Computed values

[MACE-MPA-0 (machine-learned potential)] Hf3WSi2C6 (#156): cell volume per atom = 13.6 Å³ per atom
[HSE06+D3(BJ)] WMo2VSe8 (#156): maximum local spin moment = 1.160 μB
[TM] CaAuZn2Ge (#107): formation energy from the elements = -0.41 eV/atom
[HISS+SOC] AuInSn (#12): density of states within about 0.2 eV of the Fermi energy = 0.400 states/eV per atom
[PET-OMAD-S (machine-learned potential)] YPd4Cu2Ga (R-3m): cell volume per atom = 15.0 Å³ per atom
[PET-OMat-S (machine-learned potential)] MgTaCo2 (#225) (remark: without LO-TO splitting): highest Γ-point phonon frequency = 336 cm-1
[MACE-MPA-0 (machine-learned potential)] RuCoCuAl (P4mm): formation energy from the elements = -0.09 eV/atom
[DFT-HSE06] Mg2NiGaO6 (#146): maximum local spin moment = 0.279 μB
[WC] CaCuO2 (#123): cell volume per atom = 11.6 Å³ per atom
[DFT-HSE06] SrCaMn8As4 (#10) (remark: doubtful: it includes the strain energy of another functional's geometry): formation energy from the elements = -0.29 eV/atom
[HSEsol] Y3Pd2In3 (P-62m), -1.6% biaxial strain in the (0001) plane: density of states within about 0.2 eV of the Fermi energy = 0.483 states/eV per atom, ⟨σ∥⟩ (tension positive) = -2.404 GPa
[DFT-PBEsol] half-Heusler ErPdSb: unit-cell parameter a = 6.513 Å, ρ = 9.507 g cm⁻³, average distance from each atom to its closest neighbor = 2.820 Å [experimental value: a = 6.472 Å (single crystal, single-crystal X-ray diffraction)]